First-principles data

| Crystal | Symmetry | Case | expt. | Theory | Remark | Cell volume per atom [Å^3/atom] |
|---|---|---|---|---|---|---|
| NaBiSe2 | R-3m | - | - | PBEsol | - | 26.4 |
| rhombohedral AlLaO₃ | - | - | volume 10.85 Å³/atom (diffraction) | PET-OMat-S (machine-learned potential) | - | 11.1 |
| cubic NbKO₃ | - | -1.2% uniaxial strain along [111] | unstrained NbKO3 (P4mm): volume 12.98 Å³/atom (diffraction) | PET-MAD-S 1.6 (machine-learned potential) | - | 12.7 |
| Co₃GeSnS₂ | #166 | spins alternating (0001) planes | - | PBEsol | - | 14.0 |
| TiSnSr₂O₆ | #25 | - | - | PBEsol | doubtful | 12.6 |
| AlGa₅N₆ | #8 | +1.5% biaxial strain in the (100) plane | - | RPBE | - | 12.2 |
| Ta₂Y₂O₉ | #12 | - | - | MACE-MPA-0 (machine-learned potential) | - | 14.1 |
| ZrHf₃N₄ | #65 | +1.5% uniaxial strain along [001] | - | PET-OMat-S (machine-learned potential) | - | 11.8 |